Simulation summary

LAK predicts that Cr3O (P-31c) (+2.4% uniaxial strain parallel to [0001]) has an electronic DOS in a window of about ±0.4 eV centered on the Fermi energy of 1.058 states/eV per atom.
rVV10 predicts that BaC8 (Fddd) has an electronic DOS in a window of about ±0.4 eV centered on the Fermi energy of 0.194 states/eV per atom.
GFN1-xTB (tight binding) gives S2Se6TaW3 (Pm) (-1.5% uniaxial strain parallel to [001]) an electronic DOS in a window of about ±0.4 eV centered on the Fermi energy of 0.269 states/eV per atom, a total energy per atom referenced to zero strain of 1.150 meV/atom and a σ (uniaxial, tension positive) of -1.471 GPa.
DFT (PBE) gives N6TiZr5 (Pmmm) (-3% biaxial strain parallel to (001)) an electronic DOS in a window of about ±0.4 eV centered on the Fermi energy of 0.340 states/eV per atom.
DFT (r2SCAN) gives CoFe2Pt (Pmm2) an electronic DOS in a window of about ±0.4 eV centered on the Fermi energy of 0.757 states/eV per atom, a degree of spin polarisation around E_F of -63.74 % and a max. atomic spin moment m_s of 3.028 μB.
DFT (r2SCAN) gives Fe4O3F5 (Amm2) (-2.25% uniaxial strain along [010]) (remark: doubtful) an electronic DOS in a window of about ±0.4 eV centered on the Fermi energy of 0.300 states/eV per atom and a degree of spin polarisation around E_F of 12.86 %.
DFT (PBEsol) predicts that GeNb2O8Ta (Pmm2) (at 8 GPa) has an electronic DOS in a window of about ±0.4 eV centered on the Fermi energy of 0.384 states/eV per atom.
DFT (PBEsol) gives Ir3O8Ti (C2/m) (+1.2% uniaxial strain parallel to [010]) an electronic DOS in a window of about ±0.4 eV centered on the Fermi energy of 0.413 states/eV per atom, a total energy per atom referenced to zero strain of 1.627 meV/atom and a σ (uniaxial, tension positive) of 4.204 GPa.
DFT (PBE) gives CHfV (Pnma) an electronic DOS in a window of about ±0.4 eV centered on the Fermi energy of 0.829 states/eV per atom.
Experimentally, ScFe6Ge6 (P6/mmm) has an ordered moment of 1.52 μB (for Fe, 2 K, powder neutron diffraction). DFT (PBE) gives ScFe6Ge6 (P6/mmm) (spins alternating (0001) planes) an electronic DOS in a window of about ±0.4 eV centered on the Fermi energy of 0.747 states/eV per atom, a max. atomic spin moment m_s of 1.836 μB and a ΔE relative to the FM-initialized calculation of -22.34 meV per Fe atom.
DFT (r2SCAN) gives Al3C5Hf3 (P63/mmc) (-1% biaxial strain parallel to (0001)) an electronic DOS in a window of about ±0.4 eV centered on the Fermi energy of 0.074 states/eV per atom.
PW91 predicts that MoNb2P4Ta (P-6m2) has an electronic DOS in a window of about ±0.4 eV centered on the Fermi energy of 0.346 states/eV per atom.
DFT (PBE) gives Si8Ti7Zr (Amm2) an electronic DOS in a window of about ±0.4 eV centered on the Fermi energy of 0.584 states/eV per atom.
DFT (PBEsol) predicts that Mo5N6Nb (P-3m1) has an electronic DOS in a window of about ±0.4 eV centered on the Fermi energy of 0.469 states/eV per atom.
DFT (LDA) gives MoTe2 (P21/m) (+1% biaxial strain in the (001) plane) an electronic DOS in a window of about ±0.4 eV centered on the Fermi energy of 0.362 states/eV per atom, a total energy per atom referenced to zero strain of 2.307 meV/atom and a mean in-plane stress σ_∥ (positive = tensile) of 1.440 GPa.
DFT (LDA) gives S2SeSn2Te (P3m1) an electronic DOS in a window of about ±0.4 eV centered on the Fermi energy of 0.532 states/eV per atom.
DFT (LDA) predicts that Co4F3Li3O4 (I4/mmm) has an electronic DOS in a window of about ±0.4 eV centered on the Fermi energy of 0.803 states/eV per atom, a degree of spin polarisation around E_F of -75.65 % and a max. atomic spin moment m_s of 2.521 μB.
revPBE gives Ni7PtSi4 (P-3m1) (at 5 GPa) an electronic DOS in a window of about ±0.4 eV centered on the Fermi energy of 0.484 states/eV per atom.
DFT (r2SCAN) gives HfN2Zr (C2) (using the HfNbN2 cell parameters) an electronic DOS in a window of about ±0.4 eV centered on the Fermi energy of 0.273 states/eV per atom.
r2SCAN+rVV10 gives HfS8W3 (P-6m2) an electronic DOS in a window of about ±0.4 eV centered on the Fermi energy of 0.090 states/eV per atom.
DFT (PBEsol) predicts that Co2Mo (P63/mmc) has an electronic DOS in a window of about ±0.4 eV centered on the Fermi energy of 1.537 states/eV per atom, a Hill shear modulus of 137.0 GPa, a polycrystalline Young's modulus (Hill) of 356.6 GPa, a second-order elastic constant C11 of 516.8 GPa, a second-order elastic constant C12 of 200.8 GPa and a second-order elastic constant C13 of 181.2 GPa.
revPBE gives Ba2Br2CoS2 (I4/mmm) (NSP calculation) (remark: doubtful) an electronic DOS in a window of about ±0.4 eV centered on the Fermi energy of 0.856 states/eV per atom.
DFT (PBEsol) gives HfN6Ti2W3 (P3m1) (-1% biaxial strain parallel to (0001)) an electronic DOS in a window of about ±0.4 eV centered on the Fermi energy of 0.359 states/eV per atom, a total energy per atom referenced to zero strain of 4.239 meV/atom and a mean in-plane stress σ_∥ (positive = tensile) of -6.857 GPa.
rev-vdW-DF2 predicts that MoSe8Sn2V (Pm) (+1.6% biaxial strain parallel to (001)) has an electronic DOS in a window of about ±0.4 eV centered on the Fermi energy of 0.430 states/eV per atom, a total energy per atom referenced to zero strain of 2.253 meV/atom and a mean in-plane stress σ_∥ (positive = tensile) of 0.893 GPa.